First-principles data

Within DFT (PBE), trigonal MoCrN2 (P-3m1) (-1.2% biaxial strain in the (0001) plane) (remark: doubtful) is found to have an atomic volume of 9.0 A^3/atom. rhombohedral AlAuAsI (R3m) was studied in DFT (PBE), where its atomic volume equals 28.6 A^3/atom. Within PET-OMAD-S (machine-learned potential), MoB2 (P63/mmc) (at 8 GPa) is found to have an atomic volume of 8.8 A^3/atom. Experiment gives MoB2 (P6/mmm) at ambient pressure a volume of 8.36 Å³/atom (diffraction). Within r²SCAN+D3(BJ), Al2Ga6Te3Se3S2 (Pm) (at 3 GPa) is found to have an atomic volume of 24.0 A^3/atom. Within revPBE, C15 Zn2Hf is found to have an atomic volume of 16.9 A^3/atom. As measured, it has a volume of 16.34 Å³/atom (diffraction). Within DFT-LDA, orthorhombic BiReO4 (Cmcm) (-2% uniaxial strain along [001]) is found to have an atomic volume of 12.9 A^3/atom. As measured, unstrained BiReO4 (Cmcm) has a volume of 13.20 Å³/atom (diffraction). Within RPBE, rock-salt VC (Fm-3m) is found to have an atomic volume of 9.1 A^3/atom. In experiments on it, the volume is 9.14 Å³/atom (diffraction). Within rigid-ion Morse (force field), trigonal ZnMnO2 (P3m1) is found to have an atomic volume of 12.7 A^3/atom.